Within hybrid DFT (HSE06), Li₂Ga (space group Cmcm) (uniaxially strained by +2% along [010], zero transverse strain) is found to have a calculated VBM–CBM gap of 0.00 eV.
Within HISS+SOC, Hf₃TaO (space group Pm3̄m) (+1.5% [110] uniaxial strain) is found to have a calculated VBM–CBM gap of 0.00 eV.
Cu3Ir4Sn2 (space group P-3m1) (on the lattice of Cu3Ir4Ge2) was studied in r²SCAN+SOC, where its calculated VBM–CBM gap equals 0.00 eV.
BaYAu₂ (space group P4/mmm) (at the lattice parameters of BaCaAu₂) was studied in HSE12s+SOC, where its calculated VBM–CBM gap equals 0.00 eV.
Within r²SCAN0, In₂AlPSb₂ (space group Cm) (at p = 1 GPa) is found to have a calculated VBM–CBM gap of 1.93 eV.
Ag₃NbS₄ (space group I4̄3m) was studied in MGGAC, where its calculated VBM–CBM gap equals 1.61 eV.
Sc2ZnIn (space group P4/mmm) (+2.25% shear strain between [100] and [001]) was studied in WC, where its calculated VBM–CBM gap equals 0.00 eV.
Ta₃NbHf₂C₆ (space group P3m1) (at the lattice parameters of Ta₃NbTi₂C₆) was studied in DFT (r2SCAN), where its calculated VBM–CBM gap equals 0.00 eV.
zinc-blende BP (space group F4̄3m) was studied in evGW0@PBEsol, where its calculated VBM–CBM gap equals 2.03 eV. Experiment gives BP (F-43m) a band gap of 2.1 eV.
Y3Zn (space group P4/mmm) was studied in hybrid DFT (HSE06), where its calculated VBM–CBM gap equals 0.00 eV.
Within hybrid DFT (HSE06), ScNbAl4 (space group F-43m) is found to have a calculated VBM–CBM gap of 0.00 eV.
Within LDA+SOC, InAl₄BSb₆ (space group P3m1) (remark: doubtful: so small a gap may close between the k-points) is found to have a calculated VBM–CBM gap of 0.02 eV.
BeCu₂SnTe₄ (space group I4̄) was studied in r²SCAN+SOC (remark: doubtful: the gap is so narrow that the bands may be crossed or inverted), where its calculated VBM–CBM gap equals 0.09 eV.
FrLi3S2 (space group P-3m1) (+1% biaxial strain in the (10-10) plane) was studied in hybrid DFT (HSE06), where its calculated VBM–CBM gap equals 3.48 eV.
Within hybrid DFT (HSE06), ordered Cd₀.₂₅Hg₀.₇₅Te (space group Amm2) is found to have a calculated VBM–CBM gap of 0.40 eV.
Zn₂SnSiN₄ (space group I4̄) was studied in DD-RSH-CAM, where its calculated VBM–CBM gap equals 3.26 eV.
Within evGW0@PBEsol, RbScO₂ (space group I4̄2d) (at the lattice parameters of RbAlO₂) is found to have a calculated VBM–CBM gap of 6.24 eV.
cubic perovskite BaNbO3 (space group Pm-3m) (at 15 GPa) was studied in HSEsol, where its calculated VBM–CBM gap equals 0.00 eV.
Within DFT-PBEsol, Cu₂SiS₃ (space group Imm2) (-1.5% equibiaxial strain in (010)) is found to have a calculated VBM–CBM gap of 0.24 eV. Experimentally, unstrained Cu2SiS3 (Cc) has a band gap of 2.56 eV (powder).
Si3GeTe4I4 (space group P1) (-0.75% biaxial strain in the (010) plane) was studied in HSE06+D3(BJ), where its calculated VBM–CBM gap equals 1.36 eV.
Sc3In3Al2N8 (space group P2/m) (-2% uniaxial strain along [010]) was studied in CAM-B3LYP, where its calculated VBM–CBM gap equals 6.07 eV.
Within r²SCAN+D3(BJ)-ATM, Cs₂BaCaZnSe₄ (space group Cm) (+3% equibiaxial strain in (010)) is found to have a calculated VBM–CBM gap of 2.04 eV.
Ti4TaV3Mn2 (space group Amm2) (+3% uniaxial strain along [100], other dimensions held) was studied in DFT-PBEsol, where its calculated VBM–CBM gap equals 0.00 eV.
Within DFT (LDA), Cu₅Ge (space group R32) (+2.4% equibiaxial strain in (0001)) is found to have a calculated VBM–CBM gap of 0.00 eV.
Cu₂Al (space group Fm3̄m) was studied in hybrid DFT (HSE06), where its calculated VBM–CBM gap equals 0.00 eV.
Within hybrid DFT (HSE06), Cu3Ni (space group R-3m) is found to have a calculated VBM–CBM gap of 0.00 eV. In the lab, Cu0.75Ni0.25 (alloy, Fm-3m) shows a band gap of 0 eV (metallic, no gap).
Ba₂ScHfO₆ (space group Fm3̄m) was studied in hybrid DFT (HSE06), where its calculated VBM–CBM gap equals 0.00 eV.
CuGa₃P₂Se₂ (space group P4̄m2) was studied in HSEsol, where its calculated VBM–CBM gap equals 1.51 eV.
Within r²SCAN+SOC, WNb (space group P4₂/mmc) is found to have a calculated VBM–CBM gap of 0.00 eV.
GaAl₃P₂As₂ (space group Amm2) (at p = 2 GPa) was studied in WC, where its calculated VBM–CBM gap equals 1.12 eV.
Within hybrid DFT (HSE06), BaTiO3 (space group Amm2) (+1.5% shear strain between [001] and [010]) is found to have a calculated VBM–CBM gap of 3.68 eV. As measured, BaTiO3 (P4mm) has a band gap of 3.3 eV (n-type).
Within HSEsol, Mg₆ZnGa (space group I4/mmm) is found to have a calculated VBM–CBM gap of 0.00 eV.